* HgCdS₂ (P3m1): PBE+D3(BJ) mean atomic volume 26 Å³ per atom
* SrCaTiSnO6 (I-4): DFT (PBE) mean atomic volume 13 Å³ per atom
* BiSbSe₃ (R3m): DFT (LDA) mean atomic volume 26 Å³ per atom
* PtSi (P6₃/mmc): DFT (PBE) mean atomic volume 16 Å³ per atom [experimental value: PtSi (Pnma): volume 14.79 Å³/atom (diffraction)]
* ZrTi₄N₅ (I4/m), +1% equibiaxial strain in (001): DFT (r2SCAN) mean atomic volume 10 Å³ per atom
* ZnZr2NiIn (Cmmm): DFT (PBE) mean atomic volume 18 Å³ per atom
* inverse perovskite LiBaH₃: PET-MAD-S 1.6 (machine-learned potential) mean atomic volume 13 Å³ per atom
* cubic SnTe: DFT (PBE) mean atomic volume 33 Å³ per atom [experimental value: volume 31.45 Å³/atom (diffraction)]
* Sn₄Ge₉Si₃ (Cm): GFN1-xTB (tight binding) mean atomic volume 25 Å³ per atom
* BiRuFe₂O₆ (R3): DFT (PBEsol) (remark: doubtful) mean atomic volume 11 Å³ per atom
* Ge5HfN8 (F-43m): SevenNet-0 (machine-learned potential) mean atomic volume 11 Å³ per atom
* VMoSSe₃ (P3m1): rVV10 mean atomic volume 20 Å³ per atom
* In3GaO6 (R3): PET-MAD-S 1.6 (machine-learned potential) mean atomic volume 12 Å³ per atom
* hexagonal Li3P (P63/mmc): PET-OMat-S (machine-learned potential) mean atomic volume 15 Å³ per atom [experimental value: volume 14.63 Å³/atom (167 K, diffraction)]
* Al₂AsSb (R3m), under 2 GPa pressure: PET-OMat-S (machine-learned potential) mean atomic volume 26 Å³ per atom
* TaVC (P3̄m1): DFT (PBEsol) mean atomic volume 12 Å³ per atom
* In₅Au₂Sb₇ (R3m): DFT (PBE) mean atomic volume 35 Å³ per atom
* ScInAl₂N₄ (P3m1): DFT (PBEsol) mean atomic volume 13 Å³ per atom
* β-CoAl: DFT (PBE) mean atomic volume 12 Å³ per atom
* Ti₄PdPt₃Ge₄ (P4̄3m): DFT (LDA) mean atomic volume 17 Å³ per atom
* ScYAl2N4 (P2/m), -1.5% biaxial strain in the (010) plane: DFT (PBEsol) mean atomic volume 10 Å³ per atom
* Mn₂NiVO₆ (P2₁/m): PBE+U mean atomic volume 10 Å³ per atom
* AlB₅N₆ (Amm2), under 6 GPa pressure: GFN1-xTB (tight binding) mean atomic volume 9 Å³ per atom
* rutile TaO2 (P42/mnm), -0.5% biaxial strain in the (001) plane: DFT (r2SCAN) mean atomic volume 12 Å³ per atom [experimental value: unstrained TaO2 (I41/a): volume 11.31 Å³/atom (diffraction)]
* TiV2NbO8 (Cmm2), -2% uniaxial strain along [001]: PET-OMat-S (machine-learned potential) mean atomic volume 11 Å³ per atom
* Ag2CO3 (C2/m), at 7.5 GPa: PET-OMat-S (machine-learned potential) mean atomic volume 12 Å³ per atom [experimental value: Ag2CO3 (P21/m) at ambient pressure: volume 12.57 Å³/atom (diffraction)]
* rock-salt ScN (Fm3̄m): DFT (r2SCAN) mean atomic volume 11 Å³ per atom [experimental value: volume 10.94 Å³/atom (diffraction)]
* WTiO₄ (I4̄m2): DFT (PBE) mean atomic volume 11 Å³ per atom
* FePtPdNi (Pmmm), -1.5% equibiaxial strain in (010): EAM (force field) mean atomic volume 13 Å³ per atom
* Ta₂CrCN₂ (P6̄m2): PET-OMat-S (machine-learned potential) mean atomic volume 10 Å³ per atom
* ZnTe₂O₅ (Pbcn): DFT (r2SCAN) mean atomic volume 15 Å³ per atom
* spinel Si₃N₄, +0.75% equibiaxial strain in (001): DFT (PBEsol) mean atomic volume 8 Å³ per atom [experimental value: unstrained Si3N4 (P63/m): volume 10.40 Å³/atom (295 K, diffraction)]